| crystal | space group | system | theory | remark | result | lab value |
|---|---|---|---|---|---|---|
| IrSnRhO6 | P42nm | - | DFT (r2SCAN) | - | DOS at EF with SOC 0.16 per eV per atom | - |
| KAs4O6(N3) | P6/mmm | electrons | HSE06+SOC | - | peak thermoelectric power factor per relaxation time at room temperature 5.0 ×10¹⁰ W/(m K² s) | - |
| Zn3Au4Ag | I4/mmm | - | DFT (r2SCAN) | - | zz component of the Au electric-field-gradient tensor in its principal axis system 6.21 ×10²¹ V/m²; (Vxx − Vyy)/Vzz at the Au site 0.93; modulus of the gold nuclear quadrupole coupling e²Qq/h 82.1 MHz; highest NQR transition frequency for Au 46.6 MHz | - |
| Cm AlGa3N4(010) [wurtzite (11-20)] on R-3m Bi2GeTe4(0001) | - | - | r2SCAN+rVV10 with HSE06 band edges | this method missed its lab check | conduction band offset (AlGa3N4 relative to Bi2GeTe4) 2.66 eV | - |
| Al2Ru | Fddd | - | GW (G₀W₀@HSE06) | - | computed band-gap energy 0.55 eV | band gap = 0.3 eV (polycrystal, 95% dense, Arrhenius fit of resistivity above 500 K) |
| KBS2O8 | P4/ncc | T = 600 K | DFT (r2SCAN) | - | anharmonic linewidth/frequency (heat-capacity-weighted, %) 3.6 | - |
| TiZrC | Pmmn | - | DFT (r2SCAN) | - | total magnetic moment per atom 0.00 μB/atom | - |
| Imm2 Cu2GeTe3(121) on P3121 GaPO4(10-10) | - | - | r2SCAN+rVV10 | this method failed a lab check: work of separation | interface separation energy 0.38 J/m² | - |
| Cs3Cu2I5 | Pnma | on the r2SCAN+rVV10 structure | G₀W₀@r2SCAN, plus r2SCAN's shift by spin-orbit coupling | - | computed Eg (direct) 4.52 eV | optical gap = 4.1 eV (300 K, lowest peak of the photoluminescence excitation spectrum) |
| NiY3N | Cmcm | - | DFT (r2SCAN) | - | plasma frequency ωp 2.03 eV; Fermi-surface rms average of vF 2.33 ×10⁵ m/s; ρ0λ product 30.0 ×10⁻¹⁶ Ω m²; minimum plasma frequency 0.69 eV; max. plasma freq. 2.58 eV; product of bulk resistivity and mean free path (ρ0λ) along the optimal axis 19.0 ×10⁻¹⁶ Ω m² | - |
| YAu2ZnAl2 | P-3m1 | - | DFT (r2SCAN) | - | zz component of the Au electric-field-gradient tensor in its principal axis system 11.2 ×10²¹ V/m²; (Vxx − Vyy)/Vzz at the Au site 0.00; modulus of the gold nuclear quadrupole coupling e²Qq/h 148 MHz; highest NQR transition frequency for Au 74.0 MHz | - |
| AlPtEr | Pnma | - | DFT (r2SCAN) | - | zz component of the Pt electric-field-gradient tensor in its principal axis system 33.5 ×10²¹ V/m²; (Vxx − Vyy)/Vzz at the Pt site 0.53 | - |
| IrNiAs6 | C2/m | - | DFT (r2SCAN) | - | modulus of the iridium nuclear quadrupole coupling e²Qq/h 62.9 MHz; highest NQR transition frequency for Ir 34.0 MHz | - |
| GaBiCa2O6 | P21/c | Bi antisite on the Ga site, μi fixed by the host's decomposition phases | r2SCAN with HSE06 band edges | further charges may be stable | energy of defect formation with the Fermi level at the gap centre -0.77 eV | - |
| BiEuRa2O6 | R-3 | - | DFT (r2SCAN) | - | average volume per atom 16.8 Å3/atom | - |
| Ga2Te2S | Cc | - | r2SCAN+rVV10 | - | √⟨u_a²⟩ of S at 298 K 0.107 Å; RMS atomic displacement (S, b axis, 298 K) 0.127 Å; square root of the c-axis mean-square displacement (MSD) of S at 298 K 0.099 Å | - |
| CaCuRhO4 | C2/c | - | r2SCAN+U | - | total magnetic moment per atom 0.29 μB/atom | - |
| Ce3CaRb4S8 | R-3m | - | r2SCAN+rVV10 | - | average partial charge on rubidium by Bader partitioning 0.80 e; average partial charge on calcium by Bader partitioning 1.53 e; average partial charge on cerium by Bader partitioning 1.95 e; average partial charge on sulfur by Bader partitioning -1.32 e | - |
| amorphous Zr52Cu48 | - | - | DFT (r2SCAN) | a learned potential made the glass; the density missed its lab check | mean coordination by solid-angle shells 12.090; mean bond length by solid-angle shells 2.916 Å | - |
| SnAlAgTe4 | I-4 | - | r2SCAN+rVV10 | - | square root of the c-axis mean-square displacement (MSD) of Ag at 298 K 0.153 Å; root-mean-square displacement of silver perpendicular to the c axis at 298 K 0.160 Å; square root of the c-axis mean-square displacement (MSD) of Al at 298 K 0.119 Å; root-mean-square displacement of aluminum perpendicular to the c axis at 298 K 0.135 Å; square root of the c-axis mean-square displacement (MSD) of Sn at 298 K 0.117 Å; root-mean-square displacement of tin perpendicular to the c axis at 298 K 0.119 Å | - |
| URb5O6 | C2/m | - | DFT (r2SCAN) | - | effective mass of electrons at an angle of 2° to the crystallographic a axis 9.9 m0 | - |
| PdBaAs2 | Cmcm | holes in the valence band | r2SCAN+SOC | The undoped crystal's own electrons and holes change the coefficient by 10 μV/K or more up to 10²¹ per cm³ at 300 K, up to 10²¹ at 600 K and up to 10²¹ at 900 K, and the second set's often at heavier doping and lower temperature too. Those values, of which some even have their sign reversed, hang on the overlap, and on giving electrons and holes the same relaxation time. r2SCAN can close a real gap | peak thermoelectric power factor per relaxation time at 600 K 0.058 ×10¹⁰ W/(m K² s) | - |
| Ruddlesden-Popper Zr3Ba4S10 | I4/mmm | - | HSE06+SOC | - | intrinsic electrical conductivity in the c direction divided by the relaxation time at 600 K 6.5e-06 ×10¹⁸ per Ω m s; intrinsic electrical conductivity in the c direction divided by the relaxation time at 900 K 0.00033 ×10¹⁸ per Ω m s | - |
| IrFeK2O6 | Fm-3m | Ir-193 Moessbauer spectrometry | DFT (r2SCAN) | - | Ir Mössbauer ΔEQ -0.42 mm/s; zz component of the Ir electric-field-gradient tensor in its principal axis system -2.74 ×10²¹ V/m²; (Vxx − Vyy)/Vzz at the Ir site 0.00 | - |